Simulation summary

Co₃Ni₂Si₁₀ [C2/m], (001) biaxial strain, ε = -1.5%
functional: PET-OMat-S (machine-learned potential)
volume: 12.7 Å³/atom

Ga₆TeSe₂S₃, 2D form, +1.6% uniaxial strain along the shortest lattice vector
functional: DFT (LDA)
hole mass (harmonic mean over directions): 2.282 m_e

brizziite (NaSbO₃), (0001) biaxial strain, ε = +2.4%
functional: revPBE
volume: 15.1 Å³/atom
experimental value: unstrained NaSbO3 (R-3): volume = 12.92 Å³/atom (diffraction)

PbSi3C4 [P3m1], -0.75% uniaxial strain along [11-20]
functional: AM05
volume: 12.2 Å³/atom

Ba₃V₂O₇ [I4/mmm]
functional: DFT-PBE
volume: 14.0 Å³/atom

KMgP [P4/nmm], -4.5% biaxial strain parallel to (110), zero out-of-plane strain
functional: HSE06@PBE
calculated band gap: 2.84 eV

zinc-blende InAs, (001) biaxial strain, ε = -3%
functional: DFT-HSE06
calculated band gap: 0.46 eV
experimental value: unstrained InAs (F-43m): band gap = 0.41 eV (12 K, photoluminescence)

MgAl₂O₄ spinel [Fd3̄m], under 10 GPa pressure
functional: GLLB-SC
calculated band gap: 9.47 eV

HfTa2NbO8 [Imm2], -3% uniaxial strain along [010], other dimensions held
functional: DFT-r2SCAN
density of states within about 0.4 eV of the Fermi level: 0.278 states/eV per atom
energy relative to the unstrained cell: 17.27 meV/atom
uniaxial stress, positive in tension: -15.27 GPa

Ag₂AuSn [F4̄3m]
functional: DFT-PBEsol
density of states within about 0.2 eV of the Fermi level: 0.237 states/eV per atom
mean Fermi velocity: 10.17 10⁵ m/s

Sr₂CrTiO₆ [Fm3̄m]
functional: DFT (LDA)
density of states within about 0.2 eV of the Fermi level: 0.352 states/eV per atom
spin polarisation near the Fermi level: 99.70 %
largest spin moment on one atom: 1.764 μB

wurtzite GaN [P6₃mc]
functional: DFT-PBE
lowest optical phonon at the zone centre (negative if imaginary): 137.4 cm⁻¹
mean electronic relative permittivity: 5.991
experimental value: electronic permittivity = 5.5

La2Mn2N3Cl3 [P-6m2], on the lattice of In2Mn2N3Cl3
functional: DFT-r2SCAN
density of states within about 0.2 eV of the Fermi level: 0.134 states/eV per atom
spin polarisation near the Fermi level: 29.97 %
largest spin moment on one atom: 3.785 μB

InGaAl₂O₆ [R3], (0001) biaxial strain, ε = -1.5%
functional: DFT-PBEsol
energy relative to the unstrained cell: 6.888 meV/atom
mean in-plane stress, positive in tension: -7.285 GPa

CaMg₂As₂ [P3̄m1]
functional: SevenNet-l3i5 (machine-learned potential)
lowest optical phonon at the zone centre (negative if imaginary): 100.0 cm⁻¹

Au₂CdSnTe₄ [I4̄2m], under 1 GPa pressure
functional: DFT-PBEsol
volume: 31.7 Å³/atom

Pd₃Cd₃Bi₂ [Pm]
functional: PET-OMAD-S (machine-learned potential)
remark: without LO-TO splitting
top optical phonon: 169 cm-1

GeSiCSn [R3m]
functional: rev-vdW-DF2
volume: 18.4 Å³/atom

K2SnF6 [P-3m1]
functional: HSE06@PBE
calculated smallest direct gap: 7.417 eV

GaAl₂Sb₃ [P3m1]
functional: PET-OMat-S (machine-learned potential)
remark: without LO-TO splitting
top optical phonon: 316 cm-1

A15 V₃Ga, uniaxially strained by +2.25% along [001]
functional: DFT (LDA)
density of states within about 0.2 eV of the Fermi level: 1.862 states/eV per atom

GeSi₃ [P3m1], (101̄0) biaxial strain, ε = -1%
functional: Tersoff (force field)
volume: 20.4 Å³/atom

W4SSe7 [Cm]
functional: PBE+D3(BJ)
lattice constant a: 26.07 Å
lattice constant b: 3.264 Å
lattice constant c: 5.652 Å
density: 9.336 g/cm³
mean distance to the nearest neighbour: 2.503 Å
β of the conventional cell: 102.5 °

Ag2HgSn [F-43m]
functional: revPBE
density of states within about 0.2 eV of the Fermi level: 0.411 states/eV per atom
mean Fermi velocity: 10.23 10⁵ m/s

CsSnI2Br perovskite [P4/mmm]
functional: DFT-r2SCAN
calculated band gap: 0.48 eV
experimental value: CsSnI2Br (phase not stated): optical gap = 1.37 eV (Tauc plot)

BaSrTi₂O₆ [P4/mmm], +2.4% strain along [100], no Poisson relaxation
functional: RPBE
hole mass (harmonic mean over directions): 1.246 m_e
energy relative to the unstrained cell: 6.795 meV/atom
uniaxial stress, positive in tension: 6.777 GPa

Hf3SnO8 [Pmmm]
functional: DFT-r2SCAN
remark: doubtful: it includes the strain energy of another functional's geometry
energy of formation: -3.28 eV/atom

Na₂HfMoO₆ [R3]
functional: DFT-PBEsol
energy of formation: -2.52 eV/atom

Zr2CrB2 [P4/mbm], spins alternating (100) planes
functional: DFT-PBE
volume: 13.1 Å³/atom

HfSSe [P3̄m1], ordered P3̄m1 structure with 12% unlike-atom pairs
functional: PBE+D3(BJ)
volume: 22.9 Å³/atom

SnSeTe [P-3m1]
functional: r2SCAN+rVV10
remark: doubtful: it includes the strain energy of another functional's geometry
energy of formation: -0.11 eV/atom

AlIn3O6 [Pm]
functional: DFT-PBEsol
density: 6.389 g/cm³
mean distance to the nearest neighbour: 2.022 Å
lattice constant a: 6.364 Å
lattice constant b: 3.159 Å
lattice constant c: 6.400 Å
β of the conventional cell: 109.2 °